Benchmark for C20H16Br2 (P-1)

### Volume
| source | value | notes |
|---|---|---|
| lab | 10.60 Å³/atom | 133 K, diffraction |
| r2SCAN+D4 | 10.38 Å³/atom | calculated |
| r2SCAN+D3(BJ) | 10.25 Å³/atom | calculated |
| HSE06+D3 | 10.65 Å³/atom | calculated |
| r2SCAN+D3(BJ)+SOC | 10.26 Å³/atom | calculated |
| rVV10 | 10.23 Å³/atom | calculated |
| r2SCAN+rVV10 | 10.15 Å³/atom | calculated |
| PET-OMat-S+D3(BJ) (machine-learned potential) | 10.27 Å³/atom | calculated |